{"formula": "β-CuCl", "xc": "GW (G0W0@PBE)", "computed lowest direct bandgap [eV]": 1.500, "experiment": "CuCl (F-43m): band gap = 3.4 eV (4 K)"}
{"formula": "Pd", "xc": "DFT (PBEsol)", "elastic stiffness c44 [GPa]": 79.06, "νH": 0.378, "longitudinal wave velocity of the polycrystalline aggregate [km/s]": 4.787, "transverse acoustic velocity vT in polycrystalline form [km/s]": 2.120, "θD from elastic constants [K]": 291.6, "experiment": "C44 = 71.73 GPa (fcc, single crystal, 300 K, adiabatic), Poisson's ratio = 0.393 (polycrystal, 291 K, cast), longitudinal speed of sound = 4540 m/s (fcc, 293 K), transverse speed of sound = 1900 m/s (fcc), Debye temperature = 275 K (fcc, calorimetric, approximate)"}
{"formula": "NiFe5", "sg": "C2/m", "case": "-1.2% uniaxial strain along [010]", "xc": "DFT (PBEsol)", "cell volume per atom [Å³ per atom]": 11.1}
{"formula": "VTa3C4", "sg": "Cmmm", "xc": "LAK", "electronic density of states near the Fermi level (within about 0.4 eV) [states/eV per atom]": 0.359}
{"formula": "Pb3C2Ge", "sg": "P3m1", "xc": "MACE-MPA-0 (machine-learned potential)", "remark": "without LO-TO splitting", "highest optical phonon frequency at Γ [1/cm]": 419}
{"formula": "CoPdB", "sg": "Ima2", "xc": "DFT (PBEsol)", "formation energy from the elements [eV/atom]": -0.08}
{"formula": "B2 WMo", "sg": "Pm-3m", "xc": "DFT (r2SCAN)", "cell volume per atom [Å³ per atom]": 15.7}
{"formula": "rock-salt LaSe", "case": "at 1.5 GPa", "xc": "DFT (PBE)", "length of lattice vector a [Å]": 6.062, "crystallographic density Dx [g/cc]": 6.495, "average nearest-neighbor distance [Å]": 3.031, "shortest center-to-vertex distance in the La coordination polyhedron [Å]": 3.031, "longest La–neighbour distance in the first coordination sphere [Å]": 3.031, "volumetric change [%]": -2.038, "experiment": "LaSe (Fm-3m) at ambient pressure: a = 6.06 Å (diffraction)"}
{"formula": "ordered Ta0.5Nb0.5N", "sg": "P-3m1", "xc": "DFT (PBEsol)", "cell volume per atom [Å³ per atom]": 10.6}
{"formula": "NiRuSi", "sg": "F-43m", "xc": "DFT (r2SCAN)", "longitudinal wave velocity of the polycrystalline aggregate [km/s]": 5.322, "transverse acoustic velocity vT in polycrystalline form [km/s]": 0.899, "θD from elastic constants [K]": 128.1}
{"formula": "Zn4SeS3", "sg": "P-43m", "case": "at 10 GPa", "xc": "PBE+U", "computed lowest direct bandgap [eV]": 2.273}
{"formula": "TiHf2Se6", "sg": "R-3", "xc": "PBE+D3(BJ)", "length of lattice vector a [Å]": 6.314, "c [Å]": 18.00, "crystallographic density Dx [g/cc]": 7.042, "average nearest-neighbor distance [Å]": 2.596, "shortest center-to-vertex distance in the Ti coordination polyhedron [Å]": 2.580, "longest Ti–neighbour distance in the first coordination sphere [Å]": 2.580}